Computed values

crystal, symmetry, case, measured, method, calculated electronic band gap [eV]
GaBNP, C2/m, "nanosheet, 5 layers", -, r2SCAN+D3(BJ), 1.57
ZrNa2TeO6, R-3, "(11-20) slab, 5.5 Å film", -, HSE06, 4.17
Cu2Ag3Co, P3m1, "(11-20) slab, 8.2 Å film", -, HSE06, 0.00
PdVNb6, I4/mmm, "(100) slab, 9.1 Å film", -, SG4, 0.00
CoAuK2O4, Amm2, "(010) slab, 6.6 Å film", -, HISS, 3.60
Pt2GeBi, Pbcm, -, -, HSE06, 0.00
AuPd3, I4/mmm, -, -, r2SCAN+SOC, 0.00
V2O3, C2/m, "(100) slab, 9.9 Å film", bulk V2O3 (C2/c): band gap = 0.6 eV (at an unstated temperature), HSEsol, 0.00